Crystal & Symmetry & Theory & Atomic volume [Å³/atom] & observed \\
\hline
Mn₃Si & R3̄m, No. 166 & r2SCAN+rVV10 & 11.9 & Mn3Si (Fm-3m): volume = 11.71 Å³/atom (diffraction) \\